Simulation summary

r2SCAN+D4 run on MoO2S (Amm2, orthorhombic) finished: cell volume per atom = 17.3 Å³ per atom
r2SCAN+rVV10 run on La3I (P-6m2, hexagonal) finished: cell volume per atom = 37.1 Å³ per atom
DFT-r2SCAN run on Sc2NH (P3m1, trigonal) finished: cell volume per atom = 12.1 Å³ per atom
r2SCAN+rVV10 run on Pb3TlTe3I (Pm-3m, cubic) finished: cell volume per atom = 35.0 Å³ per atom
r2SCAN+rVV10 run on SmInSe2 (R-3m) finished: cell volume per atom = 29.1 Å³ per atom
DFT-r2SCAN run on CaMgCd (Imma) finished: cell volume per atom = 26.2 Å³ per atom
DFT-r2SCAN run on Pd2LaGe2 (I4/mmm, tetragonal) finished: cell volume per atom = 19.5 Å³ per atom
DFT-r2SCAN run on Ti2CN (P4/mmm, tetragonal) finished: cell volume per atom = 9.8 Å³ per atom
DFT-PBEsol run on Al2MgLa5 (Amm2, orthorhombic) finished: cell volume per atom = 28.3 Å³ per atom
DFT-r2SCAN run on orthorhombic PdS2 (Pbca, orthorhombic) finished: cell volume per atom = 20.1 Å³ per atom; vs expt.: volume 18.99 Å³/atom (diffraction)
DFT-r2SCAN run on ZrPbLi2F8 (I-4, tetragonal) finished: cell volume per atom = 12.5 Å³ per atom
r2SCAN+rVV10 run on ordered CsBr1.5Cl1.5 (P21/m, monoclinic) finished: cell volume per atom = 34.6 Å³ per atom